Calculated properties

Within PET-OMat-S (machine-learned potential), Pd2GeSi [Pmn21] (remark: without LO-TO splitting) is found to have a highest zone-center phonon of 348 cm-1.
Within PBEsol, the (11-20) surface of InAlAsSb [P3m1] (6.5 Å film) is found to have an electron affinity of 4.44 eV.
Within PBEsol, a neutral vacant P site in FePI [Pmn21, No. 31] (supercell size: 24 atoms) is found to have a mean outward shift of the defect site's first shell of neighbours of 0.263 Å and a largest shift of a host atom of 0.286 Å.
A neutral Ge vacancy in SnGeSi4 [P-1] (36-atom cell) was studied in PBEsol, where its mean outward shift of the defect site's first shell of neighbours equals -0.310 Å and its largest shift of a host atom equals 0.562 Å.
A (11-20)-oriented surface of CdPbTe2 [R-3m, No. 166] (4.5 Å thick film) was studied in PBEsol, where its electron affinity equals 3.91 eV.
Within WC, a (11-20)-oriented surface of SnPbSSe [R3m, No. 160] (10.5 Å thick film) is found to have an electron affinity of 3.87 eV.
Bi4SbAs3Se6Te6 [Pm, No. 6] was studied in PET-OMat-S+D3(BJ) (machine-learned potential), where its formation energy equals -0.21 eV/atom.
hexagonal tungsten mononitride [P-6m2, No. 187] was studied in r2SCAN, where its density of states within about 0.2 eV of the Fermi level equals 0.489 states/eV per atom and its mean Fermi velocity equals 7.403 10⁵ m/s.
Within PET-OMat-S (machine-learned potential), dicobalt phosphide [P-62m, No. 189] is found to have a volume of 10.7 Å³/atom. When Co2P (Pnma) is measured, the volume is 10.92 Å³/atom (diffraction).
Within PBE, ferrite (iron) is found to have a lattice constant a of 2.831 Å, a density of 8.173 g/cm³, a mean distance to the nearest neighbour of 2.452 Å and a mean distance from Fe to its 8 nearest neighbours of 2.452 Å. Experiment gives it a = 2.866 Å (bcc, bulk) and a density of 7.87 g/cm³ (α, bcc, 298 K).
A W-for-Nb substitution in NbScSi4 [I4/mmm, No. 139] (substituted fraction x = 1/4) was studied in PBE (remark: doubtful: it includes the strain energy of another functional's geometry), where its substitution energy equals 1.57 eV.
Within r2SCAN, Al2ScGa3N6 [P31m, No. 157] (remark: doubtful: it includes the strain energy of another functional's geometry) is found to have a formation energy of -1.20 eV/atom.
Within PBE, the (100) surface of α-MgH2 [P42/mnm] (6.8 Å film) is found to have an electron affinity of 2.75 eV.
Within r2SCANh, Sr4MgZnN4 [Cmmm] is found to have a calculated widest gap near the Fermi level of 1.041 eV and a calculated gap between filled and empty levels of 1.041 eV.
Within LDA, a 2D slab of scandium chloride [R-3, No. 148] (layer count 2) is found to have a cleavage energy of 0.16 J/m2.
A 2D slab of SnVS4 [C2/m, No. 12] (layer count 2) was studied in rVV10 (remark: doubtful: the cells may differ in a second way, such as a distortion that only some of them made, so their differences needn't come from the stated change), where its work function equals 6.16 eV.
PtZrSi2 [Pmc21, No. 26] was studied in PBEsol, where its lattice constant a equals 3.046 Å, its lattice constant b equals 6.922 Å, its lattice constant c equals 6.145 Å, its density equals 8.780 g/cm³, its mean distance to the nearest neighbour equals 2.549 Å and its shortest distance between two atoms equals 2.458 Å.
A Pb-for-Cu substitution in CuY2KS4 [Cmcm, No. 63] (substituted fraction x = 1/4) was studied in MACE-MPA-0 (machine-learned potential), where its substitution energy equals 2.95 eV.
In4GaSb3As2 [Cm] was studied in MACE-MPA-0+D3(BJ) (machine-learned potential), where its volume equals 31.0 Å³/atom.
A neutral vacant Ga site in gallium nitride (N-rich case, periodic cell with 36 atoms) was studied in PBEsol (remark: doubtful: it includes the strain energy of another functional's geometry), where its formation energy equals 6.20 eV.
A (11-20)-oriented surface of AlGaPSb [R3m, No. 160] (8.3 Å thick film) was studied in LDA, where its ionization potential equals 5.07 eV.
Within PBEsol, Ni7PdGe4Si4 [Pm, No. 6] is found to have a density of states within about 0.4 eV of the Fermi level of 0.294 states/eV per atom.
Al5Cu4Fe [P4/mmm, No. 123] was studied in PBEsol, where its lattice constant a equals 2.940 Å, its lattice constant c equals 14.52 Å, its density equals 5.888 g/cm³, its mean distance to the nearest neighbour equals 2.516 Å and its shortest distance between two atoms equals 2.455 Å.
A (11-20)-oriented surface of GaBAsSb [R3m, No. 160] (3.8 Å thick film) was studied in WC, where its ionization potential equals 5.03 eV.